compound  symmetry  system  method  remark  result  expt.
As2Br3Cd4  Pa-3  -  BLYP  -  mean atomic volume 33 Å3/atom  volume = 27.95 Å³/atom (150 K, diffraction)
ceria (cerium(IV) oxide)  Fm-3m  -  r2SCANh  -  static dielectric constant ε_0 28  static permittivity = 23 (microwave dielectric resonator)
cubanite (CuFe2S3)  -  -  r²SCAN  -  cohesive energy (E_c) 4.24 eV/atom  -
rock-salt EuTe  Fm-3m  -  B3LYP  -  mean atomic volume 38 Å3/atom  volume = 35.68 Å³/atom (diffraction)
rock-salt KCl  Fm-3m  -  B3LYP  -  optical dielectric constant 2.18  electronic permittivity = 2.13 (NaCl structure, square of refractive index)
alpha-elemental gadolinium  -  -  r²SCAN  -  total magnetic moment per atom 7.9 Bohr magnetons per atom  saturation moment per atom = 7.63 μB (0 K)
Cu3Au-type Cu3Pd  -  -  BLYP  -  formation enthalpy -0.1 eV/atom  -
1T-titanium(IV) telluride  P-3m1  -  vdW-DF2  -  total magnetic moment per atom 0.0 Bohr magnetons per atom  -
stibnite antimony(III) sulfide  -  -  PBE0  the highest of several in any direction  wavenumber of the LO mode at the zone centre 367 1/cm  -
α-tetraphosphorus trisulfide  Pnma  -  rVV10  -  mean atomic volume 24 Å3/atom  volume = 24.29 Å³/atom (diffraction)
sodium indate  R-3m  r2SCAN-optimized structure  an optimally tuned hybrid with spin-orbit coupling  -  calculated direct band gap 4.44 eV  band gap = 3.85 eV (powder, diffuse reflectance)
Al2W3O12  Pbcn  -  rev-vdW-DF2  -  mean atomic volume 16 Å3/atom  -
ZnSc2S4  Fd-3m  -  r²SCAN  -  cohesive energy (E_c) 4.90 eV/atom  -
cubic cobalt diselenide  -  -  DFT-LDA  -  mean atomic volume 15 Å3/atom  volume = 16.76 Å³/atom (diffraction)
WOCl4  I4  -  PET-OMATPES (a learned potential that was trained on r2SCAN), at its own relaxed structure and not DFT's  -  formation enthalpy -1.4 eV/atom  formation enthalpy = -671 kJ/mol (298 K)
CsCl-type AuTm  Pm-3m  -  AM05  -  lattice parameter a 3.497 Å  a = 3.52 Å (diffraction)
MnP-type palladium monogermanide  -  -  LAK  -  formation enthalpy -0.3 eV/atom  -
scheelite-type calcium wolframate  -  -  PBE+U  without LO-TO splitting  top zone-centre optical mode 890 1/cm  highest zone-centre phonon = 912 cm⁻¹ (scheelite, quoted from earlier observation)
pentaniobium trisilicide  I4/mcm  -  vdW-DF2  -  mean atomic volume 17 Å3/atom  volume = 16.03 Å³/atom (diffraction)
beta-uranyl oxide  P21  -  BEEF-vdW  -  formation enthalpy -3.0 eV/atom  formation enthalpy = -1220 kJ/mol (β)
Ge2Hf3  P4/mbm  -  GGA-PBE  -  mean atomic volume 19 Å3/atom  -
A15 Mo3Ga  Pm-3n  -  r2SCAN-L  -  formation enthalpy -0.2 eV/atom  formation enthalpy = -66.4 kJ/mol (powder, high-temperature direct synthesis calorimetry)
rhombohedral samarium metal  -  -  r2SCAN+D3  -  lattice parameter a 3.649 Å; lattice constant c 26.221 Å  a = 3.629, c = 26.207 Å (αSm type (rhombohedral), 297 K)
BrCuSe3  Pmna  -  LAK  -  mean atomic volume 28 Å3/atom  volume = 24.80 Å³/atom (diffraction)